We ran PBEsol on Mg₃Mn₂HgSe₆ (space group P3m1) (remark: not the ground state) and found that its conduction-band effective mass is 0.19 mₑ.
We ran HSE06 on trigonal barium disilicide (shear strain of +3.6% between the [0001] and [11̄00] directions) and found that its N(E) within ~0.2 eV of EF is 0.204 states/eV per atom, its mean Fermi velocity ⟨vF⟩ is 6.234 10⁵ m/s, its E_strained − E_unstrained is 5.309 meV/atom and its shear stress is 1.835 GPa.
When TaNb3Sn2 (space group Amm2) is calculated with r2SCAN (remark: without LO-TO splitting), the highest optical phonon frequency at Γ is 217 cm⁻¹.
When W4Cr (space group I4/m) is calculated with SevenNet-l3i5 (machine-learned potential), the incompressibility is 270 GPa.
When CrMn₂Pt (space group P4/mmm) is calculated with WC (remark: doubtful: the run may have ended in a false, metastable or unconverged electronic or spin state), the net spin moment is 0.00 μ_B/atom.
When Ta₈CoSi₃ (space group P422) is calculated with LDA, the volume per atom is 15.4 A^3/atom.
We ran r2SCAN on AgCuCdGeSe₄ (space group I4̄) (remark: doubtful: the gap is so narrow that the bands may be crossed or inverted) and found that its theoretical energy band gap is 0.12 eV.
When Li₂YScS₄ (space group P2/m) is calculated with BLYP, the volume per atom is 20.2 A^3/atom.
When CsLaSTe (space group R3m) is calculated with TM, the volume per atom is 36.8 A^3/atom.
We ran HSE06 on Pb₄SSe₂Te (space group P4̄m2) (remark: doubtful) and found that its conduction-band effective mass is 0.53 mₑ.
We ran rVV10 on magnesium telluride (space group R3̄m) (-2% uniaxial strain parallel to [112̄0]) and found that its volume per atom is 33.2 A^3/atom. As measured, unstrained MgTe (P63mc) has a volume of 33.00 Å³/atom (diffraction).
When Sc₃CoAl₃Ge₂ (space group P6̄2m) (+0.5% (101̄0) biaxial strain) is calculated with r²SCAN+rVV10, the theoretical energy band gap is 0.00 eV.